DFT results

Formula  Space group  System  measured  Method  Cell volume per atom [A^3/atom]
Ga1 In2 N3  P-3m1  biaxial ε∥ = +1%, (0001) plane  -  GFN1-xTB (tight binding)  13.2
Sn2PtS3Se3  P3m1  +2.4% uniaxial strain along [0001]  -  r2SCAN+rVV10  23.5
Au3 Hf2 Rh1  P4mm  uniaxial strain ∥ [110]: +0.5%  -  LDA  17.1
MgSnF6 (magnesium hexafluorostannate)  C2/m  -  -  rev-vdW-DF2  14.5
scheelite-type SrMoO4  I41/a  +3% biaxial strain in the (100) plane  unstrained SrMoO4 (I41/a): volume = 14.64 Å³/atom (298 K, diffraction)  PET-MAD-S 1.6 (machine-learned potential)  15.0
InGa2AlSb4  I-4  +3% uniaxial strain along [110]  -  PET-MAD-S 1.6 (machine-learned potential)  30.9
Mg2Y  P6/mmm  -  Mg2Y (P63/mmc): volume = 25.47 Å³/atom (diffraction)  HSE06  26.8
Ge1 O16 Sn3 Zn8  Cm  -  -  r²SCAN  11.4
PtO  P42/mmc  -  volume = 12.34 Å³/atom (diffraction)  GGA-PBEsol  12.7
As1 Sr4  Pm-3m  -  -  LAK  48.3
Cu1 Ru1 Zn1  P4/nmm  -  -  PET-MAD-S 1.6 (machine-learned potential)  12.8
Hf1 Ni6 Sc3 Zr2  C2/m  biaxial ε∥ = -1%, (001) plane  -  HSE06  15.8
Na1 P1 Pt1 S4  I4/mcm  -  -  LDA  21.0
Cd4 Se3 Te1  P-43m  -  -  PET-OMat-S (machine-learned potential)  31.5
Hf1 Ru3 Zr2  P4/mmm  uniaxial strain ∥ [001]: -4.5%  -  r²SCAN  16.7
roquesite (copper indium sulfide)  -  -  volume = 21.22 Å³/atom (diffraction)  LDA  20.1